## Ir4Mg4AlB [C2/m]
BEEF-vdW results
volume: 16.1 Å³/atom

## Ga3AsN2 [Cmc21]
r2SCAN meta-GGA results
volume: 14.4 Å³/atom

## Li2O [Fm-3m]
DFT (PBEsol) results
volume: 8.0 Å³/atom
expt.: volume 8.22 Å³/atom (diffraction)

## FrCs3At4 [Im-3m]
SCAN+rVV10 results
volume: 50.8 Å³/atom

## AlCuRu [Fmmm]
SevenNet-0 (machine-learned potential) results
remark: doubtful: it relaxed to a cell whose proportions differ from the given one's by over 8%
volume: 13.9 Å³/atom

## RhMo2Ti2 [I4/mmm]
rMS-RPBEl results
volume: 15.3 Å³/atom

## PbCd4Te5 [R3m]
r2SCAN meta-GGA results
volume: 37.5 Å³/atom

## SrAgF4 [I4/mcm]
r²SCAN+SOC results
volume: 15.4 Å³/atom

## stannite CdCu2GeTe4, +1.6% uniaxial strain along [001]
DFT (PBEsol) results
volume: 28.0 Å³/atom

## Nb5Ti [C2/m]
DFT (PBEsol) results
volume: 17.3 Å³/atom

## YLiSe2 [I41/amd]
MACE-MPA-0+D3(BJ) (machine-learned potential) results
volume: 22.2 Å³/atom

## Au3ZnY2Mg2 [I4mm]
r²SCAN+SOC results
volume: 20.2 Å³/atom